Compound, Symmetry, System, Method, Remark, Result, experiment
PtK2C2, "P-3m1, trigonal", "(11-20) biaxial strain, ε = +3%", DFT-PBEsol, -, a-axis length 5.170 Å; cell length c 5.338 Å; calculated density 4.103 g/cm^3; average nearest-neighbor distance 2.113 Å; minimum distance from Pt to its nearest neighbors 2.025 Å; maximum distance from Pt to its first-shell neighbors 2.025 Å, "unstrained PtK2C2 (P-3m1): a = 5.123 Å (298 K, neutron powder diffraction)"
MgZnO2, Cm, +1.5% uniaxial strain along [001], rigid-ion Morse (force field), -, cell volume per atom 11.9 Å³/atom, -
BiInPd4Y4, "P4/m, tetragonal", at the lattice parameters of Y4Pd4AlBi, WC, -, density of states N(E) averaged over approximately E_F ± 0.2 eV 0.592 states/eV per atom, -
Ta3NbC4, Pm-3m, -, PBE+SOC, -, total DOS at the Fermi energy 0.357 states/eV per atom, -
Ce2TiO6, P-3m1, -, DFT-PBEsol, -, calculated energy band gap 1.09 eV, -
Ca2GaGe, Amm2, -, DFT-PBEsol, -, calculated density 3.733 g/cm^3; average nearest-neighbor distance 2.839 Å; a-axis length 4.105 Å; length of lattice vector b 4.397 Å; cell length c 10.97 Å; ⟨d⟩ from the Ge site to its 2 NNs 2.576 Å, -
Ga6BSb7, R3m, -, PET-MAD-S 1.6 (machine-learned potential), -, elastic stiffness c44 30.50 GPa, -
Cu3NiPt2, "P-3m1, trigonal", "(0001) biaxial strain, ε = +1%", MACE-MPA-0 (machine-learned potential), -, strain energy 2.772 meV atom⁻¹; average in-plane stress (tensile positive) 3.226 GPa, -
W3TaS7Se, "P3m1, trigonal", -, rev-vdW-DF2, -, calculated density 7.697 g/cm^3; average nearest-neighbor distance 2.442 Å; a-axis length 3.224 Å; cell length c 24.83 Å; ⟨d⟩ from the Ta site to its 6 NNs 2.455 Å, -
SnZrPb2O6, "Amm2, orthorhombic", -, MACE-MPA-0 (machine-learned potential), -, cell volume per atom 14.8 Å³/atom, -
BiBa3Na3P2, "P-6, hexagonal", strained +1.8% in shear between [0001] and [11-20], HSE06@PBE, -, calculated energy band gap 1.11 eV, -
NbTaTiC3, "Pm, monoclinic", -, DFT-r2SCAN, -, minimum distance from Ti to its nearest neighbors 2.178 Å; maximum distance from Ti to its first-shell neighbors 2.224 Å, -
BaBrI, "F-43m, cubic", -, DFT-PBEsol, without LO-TO splitting, maximum zone-center phonon frequency (no LO-TO splitting) 95 cm^-1, -
InGa2AlSb4, Pmm2, -1.6% biaxial strain in the (001) plane, DFT (LDA), -, strain energy 3.956 meV atom⁻¹; average in-plane stress (tensile positive) -1.365 GPa, -
Cu3Co, "R-3m, rhombohedral", -, DFT-PBEsol, -, magnetic moment 0.38 μB/atom, -
ZnCu7, "P2/m, monoclinic", -, DFT-PBE, -, a-axis length 4.466 Å; length of lattice vector b 2.602 Å; cell length c 8.572 Å; calculated density 8.642 g/cm^3; average nearest-neighbor distance 2.570 Å; cell angle beta (conventional cell) 100.2 °, -
In3BiO6, "R3, rhombohedral", "(11-20) biaxial strain, ε = +1.2%", PW91, -, electron band mass 0.98 mₑ, -
LiInO, "C2/m, monoclinic", -, DFT-PBE, -, density of states N(E) averaged over approximately E_F ± 0.4 eV 0.137 states/eV per atom, -
hcp nickel, -, -, DFT-PBE, -, magnetic moment 0.64 μB/atom, Ni (Fm-3m): saturation moment per atom 0.6 μB (bulk)
GeSb2Se2Te2, Imm2, -, PET-MAD-S 1.6 (machine-learned potential), -, cell volume per atom 30.2 Å³/atom, -
zinc-blende ZnO, -, -, DFT-PBE, -, bulk modulus B 130 GPa, "ZnO (zincite, P63mc): bulk modulus 141.1 GPa (adiabatic)"
half-Heusler RuNbSb, "F-43m, cubic", -, r2SCAN+SOC, -, bulk modulus B 181 GPa, -
CuFeO4, "Amm2, orthorhombic", -, rev-vdW-DF2, -, cell volume per atom 9.7 Å³/atom, -
ordered Ga0.5Al0.5P0.5Sb0.5, "R3m, rhombohedral", -, DFT-PBE, -, lowest optical phonon frequency at Γ (imaginary shown as negative) 70.85 cm^-1, -